Simulation summary

Within DFT-HSE06, the (010) surface of WInO4 in No. 14 (film thickness 7.2 Å) (remark: doubtful: it includes the strain energy of another functional's geometry) is found to have a surface energy of 0.85 J/m².
Within MACE-MPA-0 (machine-learned potential), TiWGe4 in No. 22 is found to have an energy of formation of -0.19 eV per atom.
Ti3NbGe5Si3 in No. 3 was studied in MS-B86bl, where its density of states within about 0.4 eV of the Fermi level equals 0.308 states/eV per atom.
Within DFT-PBEsol, CaFeC in No. 129 is found to have a volume of 15.6 Å³ per atom.
InGaAl3As3Sb2 in C222 was studied in DFT-r2SCAN, where its hole mass (harmonic mean over directions) equals 0.180 m_e and its energy of mixing from Ga2Al3As3Sb2 and In2Al3As3Sb2 in the I-4m2 structure equals 0.183 meV/atom.
Within DFT-PBEsol, TiPtTe4 in No. 164 is found to have a density of states within about 0.4 eV of the Fermi level of 0.535 states/eV per atom.
The (110) surface of MgNbCo2 in Fm-3m (4.2 Å film) was studied in DFT-HSE06, where its work function equals 4.13 eV.
Within DFT-r2SCAN, Bi2OS2 in No. 12 is found to have a volume of 24.2 Å³ per atom.
ordered Sr0.5Ca0.5Ag3 in No. 25 was studied in DFT-PBEsol, where its energy of formation equals -0.17 eV per atom.
A substitutional vanadium impurity at the Ti site in TiTaAlC in No. 187 (substitution level 1/8) was studied in DFT-PBEsol, where its density of states within about 0.4 eV of the Fermi level equals 0.355 states/eV per atom.
The (010) surface of Ti4W in No. 11 (film thickness 6.9 Å) was studied in DFT-r2SCAN, where its density of states within about 0.2 eV of the Fermi level equals 1.456 states/eV per atom.
SmCsSe2 in No. 166 was studied in DFT-PBEsol, where its density of states within about 0.4 eV of the Fermi level equals 1.886 states/eV per atom, its spin polarisation near the Fermi level equals 97.93 % and its largest spin moment on one atom equals 5.210 μB.
Within DFT (LDA), the (010) surface of Ag2HgGeS3Se in No. 8 (film thickness 15.9 Å) is found to have a calculated band gap of 0.64 eV.
The neutral V_Mo defect (site 3 of 3) in Nb3Mo9Al4 in No. 115 (32-atom supercell) was studied in LAK, where its density of states within about 0.4 eV of the Fermi level equals 0.600 states/eV per atom.
ZrTaCo2Ni2 in No. 44 was studied in WC (remark: doubtful: it includes the strain energy of another functional's geometry), where its energy of formation equals -0.31 eV per atom.
The (001) surface of CaYAgS3 in No. 11 (film thickness 8.8 Å) was studied in HSEsol, where its calculated band gap equals 2.21 eV.
Within DFT-PBEsol, the (11-20) surface of CaYS2 in P63/mmc (5.8 Å film) is found to have a density of states within about 0.2 eV of the Fermi level of 0.540 states/eV per atom.
Within vdW-DF3-opt1, the neutral Se_i defect in La2AsSe in No. 123 (32-atom supercell) is found to have a density of states within about 0.4 eV of the Fermi level of 0.341 states/eV per atom.
The (100) surface of TaNb2C3 in No. 129 (film thickness 6.3 Å) was studied in optB88-vdW, where its density of states within about 0.2 eV of the Fermi level equals 0.466 states/eV per atom.
Within DFT-r2SCAN, the I_Te defect (site 2 of 3) in HgZn5Se3Te3 in No. 8 (substitution level 1/9) (remark: doubtful) is found to have a substitution energy of 0.91 eV.
Within DFT-r2SCAN, the (10-10) surface of Be3N2 (beryllium nitride) in No. 194 (film thickness 7.4 Å) is found to have a calculated band gap of 3.25 eV. In experiments on Be3N2 (Ia-3), the band gap is 3.8 eV (film, ellipsometry).
The Sn_Sb defect in SbSeCl in No. 166 (substitution level 1/8) was studied in r2SCAN+D3(BJ) (remark: doubtful: the moment doesn't fit the electron count, so bands are partly filled on this k-mesh), where its net spin moment of the cell equals 0.778 μB and its largest spin moment on one atom equals 0.181 μB.
Ca6SeTe5 in C2/m was studied in DFT-PBEsol, where its volume equals 30.1 Å³ per atom.
Ge2SnTe4 in No. 12 was studied in DFT-PBEsol, where its lowest optical phonon at the zone centre (negative if imaginary) equals 47.93 cm⁻¹.
Within rev-vdW-DF2, a 2D sheet of CrOCl (chromium(III) oxychloride) in No. 59 (1 monolayer) is found to have an electron affinity of 5.15 eV.
The (101) surface of PrZnSbO in No. 129 (film thickness 3.7 Å) was studied in MGGAC, where its work function equals 3.59 eV.
A 2D sheet of LiSO3F (lithium fluorosulfonate) in No. 12 (N = 2 layers) was studied in r2SCAN+rVV10, where its ionization potential equals 8.45 eV.
A neutral Zr vacancy (next to 3 C and 2 O) in Zr8C4O3 in C2/m (30-atom cell, from the pure elements) was studied in DFT-r2SCAN, where its defect formation energy equals 3.59 eV.
Within HSE12s, the (110) surface of ScAgZn2 in No. 225 (film thickness 4.5 Å) is found to have a density of states within about 0.2 eV of the Fermi level of 0.493 states/eV per atom.
La5PSe4 in No. 139 was studied in DFT-PBEsol, where its calculated band gap equals 0.00 eV.
Mn2Fe2PdNi3 in No. 123 was studied in PET-OMat-S (machine-learned potential), where its lowest optical phonon at the zone centre (negative if imaginary) equals 76.29 cm⁻¹.
The Al_Ni defect (site 3 of 5) in SrLaNi10 in No. 47 (substitution level 1/20) was studied in PBEsol+DMFT, where its largest lasting moment of a d shell in the paramagnet equals 0.244 μB and its largest instantaneous moment of a d shell equals 1.015 μB.